Simulation summary

| Crystal | Symmetry | Theory | Result | expt. |
|---|---|---|---|---|
| KPd<sub>4</sub>S<sub>8</sub> | P-1, #2 | r²SCAN | magnetization M 0.0 μ_B/atom | - |
| Pb<sub>2</sub>ZrTiO<sub>6</sub> | P4mm, #99 | r2SCAN+rVV10 | calculated band gap E<sub>g</sub> 2.8 eV | - |
| AcOF | P4/nmm, #129 | HSE | magnetization M 0.0 μ_B/atom | - |
| Li<sub>4</sub>Sn<sub>3</sub>O<sub>8</sub> | C2/m, #12 | r²SCAN | cell volume per atom 11 Å³/atom | - |
| CsFeMo₂O₈ (cesium iron molybdenum oxide) | P-3m1 | r²SCAN | heat of formation -2.1 eV/atom | - |
| Na2PbS2 | Pbcn | r²SCAN | cell volume per atom 25 Å³/atom | - |
| AgTi<sub>3</sub>Te<sub>6</sub> | P-31m, #162 | r2SCAN+rVV10 | modulus of rigidity 22 GPa; tensile modulus 56 GPa | - |
| (CNBr)(CNCl) | Pmmn | r2SCAN+D4 | crystal density 2.21 g/cm^3; energy relative to the most stable decomposition products 492 meV atom⁻¹ | - |
| Cr2Mo2N5 | I4/mmm | r2SCANh | heat of formation -0.6 eV/atom | - |
| LiSmSe₂ (lithium samarium selenide) | R-3m | GGA-PBEsol | cell volume per atom 23 Å³/atom | - |
| MnWO₄ (manganese tungstate) | F4̄3m | GGA-PBE | magnetization M 0.0 μ_B/atom | - |
| orthorhombic perovskite CuSeO<sub>3</sub> | - | r²SCAN | magnetization M 0.2 μ_B/atom | saturation moment per atom = 0.14 μB (powder, magnetometry) |
| Ga<sub>2</sub>B<sub>3</sub>P<sub>5</sub>O<sub>20</sub> | C2, #5 | r²SCAN | magnetization M 0.0 μ_B/atom | - |
| NaLiBa<sub>2</sub>H<sub>6</sub> | Fm-3m, #225 | PET-MAD, harmonic (on a structure that the potential relaxed and DFT didn't) | wavenumber of the lowest-lying q = 0 optical phonon computed with an ML potential (negative for an unstable mode) 72 cm^-1; highest Γ-point phonon frequency without LO-TO splitting (machine-learning potential) 1192 cm^-1; minimum phonon frequency over cell-doubling q-points with a machine-learned interatomic potential (negative values denote imaginary frequencies) 65 cm^-1; most negative phonon frequency (MLIP, 0 if no imaginary modes) 0 cm^-1; phonon ω<sub>max</sub> (MLIP) 1192 cm^-1; average phonon frequency from a machine-learning interatomic potential 528 cm^-1 | - |
| ordered Rb₀.₅Li₂.₅OF | C222, #21 | GGA-PBE | crystal density 2.77 g/cm^3; energy relative to the most stable decomposition products 90 meV atom⁻¹; crystal binding energy relative to isolated atoms 3.87 eV/atom | - |
| Co<sub>2</sub>ZrIn | Fm-3m, #225 | GGA-PBE | modulus of rigidity 72.3 GPa; tensile modulus 187 GPa | - |